Within MS-B86bl, CdPdAu6 in I4/mmm (at 4 GPa) is found to have a volume of 17 Å³/atom.
SnPb2Mg2S5 in R3m was studied in r2SCANh, where its calculated band gap equals 0.9 eV.
ScRbSbH in P3m1 was studied in SevenNet-0+D3(BJ) (machine-learned potential), where its lowest optical phonon at the zone centre (negative if imaginary) equals 62.93 cm⁻¹.
Co4GaAl2Sn in Pmmm was studied in LDA, where its net magnetic moment equals 0.2 μB/atom.
NiRu2W in P4/mmm (uniaxially strained by -2% along [001]) was studied in HSE06, where its density of states within about 0.2 eV of the Fermi level equals 0.336 states/eV per atom, its mean Fermi velocity equals 7.061 10⁵ m/s, its energy relative to the unstrained cell equals 4.478 meV/atom and its uniaxial stress, positive in tension equals -5.152 GPa.
Within PBEsol, Ag2B2Te3Se in C2 is found to have a formation energy of 0.1 eV/atom.
Cs3AuI2 in I4/mmm was studied in HISS+SOC, where its calculated smallest direct gap equals 3.354 eV, its hole mass (harmonic mean over directions) equals 1.233 m_e, its shear modulus (Hill average) equals 4.34 GPa, its Young's modulus (Hill average) equals 11.17 GPa, its elastic constant C11 equals 14.42 GPa and its elastic constant C12 equals 9.73 GPa.
Experimentally, AgAlS2 (I-42d) has a band gap of 3.13 eV (single crystal, room-temperature gap). Within PBE0, chalcopyrite silver aluminum sulfide in I-42d is found to have a calculated smallest direct gap of 3.850 eV.
Ga3InBa in I-4m2 (+2% biaxial strain parallel to (001)) was studied in PET-MAD-S 1.6 (machine-learned potential), where its volume equals 25 Å³/atom.
IrRuMnNb in F-43m (+1% (111) biaxial strain, out-of-plane dimension fixed) was studied in PET-OMat-S (machine-learned potential) (remark: without LO-TO splitting), where its highest zone-center phonon frequency equals 211 cm-1.
When Cu (Fm-3m) is measured, the density is 8960 kg/m³ (at STP). Within r2SCAN, bcc copper is found to have a density of 9.165 g/cm³, a mean distance to the nearest neighbour of 2.464 Å, a lattice constant a of 2.845 Å and a shortest distance from Cu to another atom of 2.464 Å.
GaIn2BSb2P2 in Pmm2 was studied in r2SCAN, where its formation energy equals 0.0 eV/atom.
Measurements on CsI (Pm-3m) find a bulk modulus of 12.4 GPa (298 K, adiabatic). cesium iodide in Fm-3m was studied in r2SCAN, where its bulk modulus equals 10 GPa.
Within PBEsol, Sr3SSe2 in P-3m1 is found to have a lowest optical phonon at the zone centre (negative if imaginary) of 80.23 cm⁻¹, a mean electronic relative permittivity of 5.231, a long-wavelength refractive index (mean over directions) of 2.287 and a birefringence (extraordinary less ordinary index) of -0.004.
Within HSE06, Zn8SeTe7 in P3m1 is found to have a lattice constant a of 4.301 Å, a lattice constant c of 28.26 Å, a density of 5.485 g/cm³, a mean distance to the nearest neighbour of 2.622 Å, a shortest distance from Zn to its first shell of neighbours of 2.478 Å and a longest distance from Zn to its first shell of neighbours of 2.670 Å.
Within PBEsol, ScCsGeBr3Cl3 in P1 (constrained to the RbScGeBr3Cl3 lattice) is found to have a calculated band gap of 2.8 eV.